First-principles data

formula & space group & case & theory & remark & result & lab value \\
\hline
Sc2ZnPb & P4/mmm & +1.5% axial strain in the [100] direction & DFT-LDA & - & density of states within about 0.2 eV of the Fermi level 0.668 states/eV per atom; mean Fermi velocity 3.068 10⁵ m/s & - \\
SnSi11 & C222 & P = 12 GPa & WC & - & density of states within about 0.4 eV of the Fermi level 0.348 states/eV per atom & - \\
MgScGaSnN4 & Pm & +1.2% biaxial strain in the (100) plane & GGA-PBEsol & - & energy relative to the unstrained cell 2.817 meV/atom; mean in-plane stress, positive in tension 2.765 GPa & - \\
NiCu2Al2 & R3m & - & SevenNet-l3i5 (machine-learned potential) & - & volume 12.8 Å³/atom & - \\
TiTaC2 & P4/mmm & - & GGA-PBEsol & - & density of states within about 0.2 eV of the Fermi level 0.292 states/eV per atom; mean Fermi velocity 6.863 10⁵ m/s; shear modulus (Hill average) 230.2 GPa; Young's modulus (Hill average) 553.4 GPa; elastic constant C11 603.4 GPa; elastic constant C12 206.1 GPa & - \\
SnSiO4 & Pmma & at 6 GPa & r²SCAN & - & lattice constant a 5.405 Å; lattice constant b 5.583 Å; lattice constant c 8.372 Å; density 2.771 g/cm³; mean distance to the nearest neighbour 1.681 Å; shortest distance from O to its first shell of neighbours 1.585 Å & - \\
Sb3Al3N2As4 & P3m1 & - & GGA-PBEsol & - & density 4.799 g/cm³; mean distance to the nearest neighbour 2.329 Å; lattice constant a 3.587 Å; lattice constant c 24.02 Å; mean distance from the Sb site to its first shell of neighbours 2.610 Å & - \\
wurtzite HgS & P63mc & -2.4% uniaxial strain along [11-20] & BLYP & - & calculated band gap 0.00 eV & unstrained HgS (P3121): band gap 2.0 eV (red form) \\
Fe6PtAu & P4/mmm & +1.5% axial strain in the [110] direction & GGA-PBE & - & calculated band gap 0.00 eV & - \\
PbGeC2 & P-4m2 & +1% axial strain in the [110] direction & PBE+D3 & - & lowest optical phonon at the zone centre (negative if imaginary) 140.1 cm⁻¹ & - \\
ZrP2 (zirconium diphosphide) & P6/mmm & - & DFT-LDA & - & calculated band gap 0.00 eV & - \\
Ga3PAs2 & Imm2 & - & r²SCAN+D3(BJ)-ATM & - & volume 21.6 Å³/atom & - \\
CoNi3 & R-3m & - & PET-OMat-S (machine-learned potential) & - & elastic constant C44 82.01 GPa; Poisson's ratio (Hill average) 0.288; longitudinal speed of sound in a polycrystal 6.008 km/s; transverse speed of sound in a polycrystal 3.276 km/s; elastic Debye temperature 492.6 K & - \\
In3P2As & Imm2 & - & GGA-PBE & without LO-TO splitting & top optical phonon 308 cm-1 & - \\
Ba-122 (Ba-122) & - & - & r²SCAN+rVV10 & doubtful & density of states within about 0.2 eV of the Fermi level 0.615 states/eV per atom & - \\
Nb2SnO6 & P-3m1 & at 4 GPa & r²SCAN & - & volume 11.2 Å³/atom & Nb2SnO6 (C2/c) at ambient pressure: volume 12.87 Å³/atom (diffraction) \\